First-principles data

ordered CdS0.5Se0.5 (P3m1, No. 156); HSE06@PBE; calculated band gap: 1.61 eV
Sc2SeTe2 (R3m, No. 160); revPBE; calculated band gap: 0.45 eV
W2MoO9 (Cmmm, No. 65), biaxial ε_∥ = -1.5%, (010) plane; HSE06@PBE; calculated band gap: 1.88 eV
hexagonal close-packed ruthenium metal, biaxial ε_∥ = -0.75%, (10-10) plane; LDA; calculated band gap: 0.00 eV; vs expt.: unstrained Ru (P63/mmc): band gap = 0 eV (a metal, no gap)
BaSrHfGeO6 (F-43m, No. 216); SCAN; calculated band gap: 4.83 eV
Pb2ZrTiO6 (PZT 50/50) (P4mm, No. 99); LDA; calculated band gap: 2.25 eV
Sn2S3Se (P3m1); HSE06@PBE; calculated band gap: 1.18 eV
chalcopyrite silver gallium diselenide (I-42d, No. 122); HSE06@PBE; calculated band gap: 1.27 eV; vs expt.: band gap = 1.83 eV (chalcopyrite, 300 K)
ordered MoSe0.5S1.5, free-standing 2D crystal, in-plane ε_xx = ε_yy = -0.8%; HSE06@PBE; calculated band gap: 2.19 eV
ordered WSe1.75Te0.25 (P3m1, No. 156), biaxial ε_∥ = -4.5%, (0001) plane; PBE0@PBE; calculated band gap: 1.58 eV
Tl2O (thallous oxide), free-standing 2D crystal, in-plane ε_xx = ε_yy = +1.5%; GGA-PBEsol; calculated band gap: 0.84 eV
Ni3Cu3Al2 (P-4m2, No. 115), biaxial ε_∥ = -1.5%, (110) plane; GGA-PBE; calculated band gap: 0.00 eV
KTaO3 (potassium tantalum oxide) (Pm-3m, No. 221); vdW-DF; calculated band gap: 2.06 eV; vs expt.: band gap = 3.5 eV (perovskite)
GeTi2O6 (C2, No. 5), fixed HfTi2O6 cell; HSE; calculated band gap: 4.81 eV
InGaS2, sheet, on the lattice of InGaSe2; PBE0@PBE; calculated band gap: 2.48 eV
ordered Ga0.75Al0.25P (Amm2, No. 38), at p = 4.5 GPa; PBE+D3; calculated band gap: 1.56 eV